First-principles data

formula, space group, system, experiment, method, remark, result
FeTlI3, #62, -, -, r²SCAN+U, -, formation energy -0.56 eV/atom
BeV2O6, C2, -, -, HSE06, -, computed band gap 4.00 eV
RbNbO3, Imma, -, -, r2SCAN, -, computed band gap 4.81 eV
PbTi3O7, P21/m, -, -, DD-r²SCANH with spin-orbit coupling, -, computed band gap 3.66 eV
Ta2H, #131, -, -, r2SCAN, -, volume 13.1 Å³/atom
MnCd3Se4, #121, -, -, r2SCAN, -, computed band gap 1.24 eV
Li2RhAl, F-43m, -, -, r2SCAN, -, magnetic moment 0.00 μB/atom
KHgCd, Pnma, -, -, r2SCAN, -, magnetic moment 0.00 μB/atom
TaThO4Cl, #11, -, -, HSE06, -, computed band gap 5.43 eV
K2NaInP2, Ibam, -, volume 27.34 Å³/atom (diffraction), r²SCAN+rVV10, -, volume 26.9 Å³/atom
Ni10Si3O16, #166, -, -, r²SCAN+U, the magnetic order is undecided, largest atomic moment 1.72 μB; magnetisation 0.34 T; lead of parallel spins over the best other order -59 meV per magnetic atom
PdNa2Br5, #2, "gap: HSE06, wavelength: 589, thickness: 500", -, "an independent-particle absorption spectrum (r²SCAN+rVV10, shifted to HSE06's gap)", -, computed height of the onset of absorption above the band gap 0.15 eV; spread of the onset of absorption between polarisations 0.82 eV; limiting solar efficiency of a film 500 nm thick 25.3 %; refractive index at 589 nm 2.22; birefringence at 589 nm 2.665